AlBAs2 (space group No. 160), -0.8% biaxial strain parallel to (0001) by GGA-PBEsol => bulk elastic modulus 95 GPa
rock-salt KBr (space group Fm-3m) by GGA-PBEsol => bulk elastic modulus 16 GPa [experiment: bulk modulus 14.8 GPa (NaCl structure, 298 K, adiabatic)]
Rb3CsCl4 (space group No. 221) by GGA-PBEsol => bulk elastic modulus 16 GPa
cubic rubidium selenide, P = 2 GPa by GGA-PBEsol => bulk elastic modulus 24 GPa
MoSi3C4 (space group No. 156) by GGA-PBEsol => bulk elastic modulus 225 GPa
AlGa2PN2 (space group No. 119) by GGA-PBEsol => bulk elastic modulus 143 GPa
Hf (space group P6/mmm) by r²SCAN => bulk elastic modulus 112 GPa [experiment: Hf (hcp (alpha), P63/mmc): bulk modulus 116.7 GPa (300 K, high-pressure XRD)]
Ca2ZnN2 (space group I4/mmm) by GGA-PBEsol => bulk elastic modulus 88 GPa
bcc rubidium by LDA => bulk elastic modulus 4 GPa [experiment: bulk modulus 2.6 GPa (cubic, 298 K)]
TaHfC2 (space group No. 123), 1/1 SL by GGA-PBEsol => bulk elastic modulus 297 GPa
HfZr3N4 (space group No. 65) by r²SCAN => bulk elastic modulus 266 GPa
ZnMg2Te3 (space group No. 119) by PET-OMAD-S (machine-learned potential) => bulk elastic modulus 39 GPa